DFT results

Within hybrid DFT (HSE06), a sheet of SnSc2Se4 (remark: doubtful) is found to have a conduction band minimum below the vacuum level of 5.5 eV.
fcc CoH was studied in WC, where its mean density of states in a window of roughly ±0.2 eV centred on E_F equals 0.638 states/eV per atom, its mean Fermi velocity ⟨v_F⟩ equals 3.473 10⁵ m/s, its spin polarization ratio near the Fermi energy equals -56.12 % and its largest atomic spin magnetic moment equals 1.223 Bohr magnetons. As measured, it has an ordered moment of 1.3 μB (powder, for Co).
Within PET-OMat-S (machine-learned potential), Cs2NaYF6 (Fm-3m) (on the lattice of Cs2NaBiF6) is found to have an arithmetic mean of the Voigt and Reuss shear moduli of 12.85 GPa, an isotropic Young's modulus in the Voigt–Reuss–Hill (VRH) scheme of 32.65 GPa, a second-order elastic constant C11 of 34.77 GPa, a second-order elastic constant C12 of 18.16 GPa, a second-order elastic constant C44 of 17.22 GPa and a VRH Poisson's ratio of 0.270.
ThCr2Si2-type BaCo2As2 (FM spin arrangement) was studied in DFT (PBE), where its mean density of states in a window of roughly ±0.4 eV centred on E_F equals 0.779 states/eV per atom, its spin polarization ratio near the Fermi energy equals 17.31 % and its largest atomic spin magnetic moment equals 0.488 Bohr magnetons.
alpha′-Ag3In was studied in DFT (PBE), where its mean density of states in a window of roughly ±0.2 eV centred on E_F equals 0.308 states/eV per atom and its mean Fermi velocity ⟨v_F⟩ equals 12.23 10⁵ m/s.
Within revPBE, PdPt3Ge2Si2 (No. 6) is found to have an enthalpy of formation of -0.5 eV per atom.
Within PW91, SrPbZrTiO6 (No. 25) (-3% strain applied along the [001] axis) is found to have a calculated E_g (direct) of 2.631 eV.
Within AM05, Li6CS (No. 187) (biaxially strained by +3% in the (0001) plane) is found to have a mean density of states in a window of roughly ±0.2 eV centred on E_F of 0.101 states/eV per atom, an energy relative to the unstrained structure of 7.249 meV/atom and a direction-averaged in-plane stress σ_ip (positive for tension) of 2.999 GPa.
TiSi (No. 65) (biaxially strained by -1% in the (010) plane) was studied in DFT (PBEsol), where its lowest optical-branch frequency at the BZ center (negative for an imaginary mode) equals 138.4 1/cm.
Within vdW-DF-cx, Ga2Te3 (No. 9) is found to have an enthalpy of formation of -0.3 eV per atom. As measured, Ga2Te3 (F-43m) has a formation enthalpy of -199 kJ/mol (298 K, calorimetry).
NbSn2S5Se (No. 156) was studied in DFT (PBE), where its mean density of states in a window of roughly ±0.2 eV centred on E_F equals 0.288 states/eV per atom.
Within DFT (PBE), NbMoN2 (P-6m2) (-1% biaxial strain in the (0001) plane) is found to have a mean density of states in a window of roughly ±0.2 eV centred on E_F of 0.487 states/eV per atom, a mean Fermi velocity ⟨v_F⟩ of 3.727 10⁵ m/s, an energy relative to the unstrained structure of 4.304 meV/atom and a direction-averaged in-plane stress σ_ip (positive for tension) of -6.693 GPa.
Within r2SCAN0, wurtzite CdTe (+1% strain applied along the [1-100] axis) is found to have a calculated band gap E_g of 2.6 eV. Measurements on CdTe (P63mc) find a band gap of 1.47 eV (film, UV-Vis absorption).
ScPb2NbO6 (No. 25) (biaxially strained by -3% in the (010) plane) was studied in hybrid DFT (HSE06), where its calculated E_g (direct) equals 3.543 eV. When unstrained ScPb2NbO6 (alloy, Pm-3m) is measured, the band gap is 3.2 eV (optical absorption edge).
Within DFT (r2SCAN), Ga2BAs3 (P3m1) (+2% biaxial strain in the (0001) plane) (remark: without LO-TO splitting) is found to have a highest Γ-point phonon frequency of 639 1/cm.
Within DFT (LDA), bcc La (at p = 1 GPa) is found to have a mean density of states in a window of roughly ±0.2 eV centred on E_F of 2.691 states/eV per atom and a mean Fermi velocity ⟨v_F⟩ of 3.343 10⁵ m/s.
δ-MoN (No. 186) (-1.5% strain applied along the [0001] axis) was studied in DFT (PBEsol), where its average lateral strain equals 0.479 %.
Within MS2, Pb2SSe (No. 227) is found to have a calculated band gap E_g of 0.3 eV. Measurements on PbS0.5Se0.5 (alloy, Fm-3m) find a band gap of 0.33 eV (300 K).
Within SevenNet-l3i5 (machine-learned potential), HfSn3Se8 (Pmmm) (remark: doubtful: it relaxed to a cell whose proportions differ from the given one's by over 8%; without LO-TO splitting) is found to have a highest Γ-point phonon frequency of 174 1/cm.
CrAsO4 (No. 63) was studied in HSEsol (remark: not the ground state), where its largest atomic spin magnetic moment equals 2.890 Bohr magnetons.
Ni3N (P6322) (+1% biaxial strain in the (0001) plane) was studied in PET-OMat-S (machine-learned potential), where its mean atomic volume equals 10 Å3/atom.
CoSbO4 (No. 119) (biaxially strained by +1.6% in the (100) plane) was studied in DFT (PBEsol) (remark: doubtful), where its net magnetization equals 0.2 μ_B/atom.
Within HSE06@PBE, GeO2 (No. 20) (under biaxial strain of +2% in the (001) plane, other dimensions fixed) is found to have a calculated band gap E_g of 5.3 eV. In experiments on unstrained GeO2 (rutile, P42/mnm), the band gap is 4.68 eV (10 K, optical absorption).
Within DFT (PBEsol), Mn2Ni4InGa (No. 166) is found to have a mean density of states in a window of roughly ±0.2 eV centred on E_F of 0.660 states/eV per atom, a spin polarization ratio near the Fermi energy of -28.29 % and a largest atomic spin magnetic moment of 3.361 Bohr magnetons.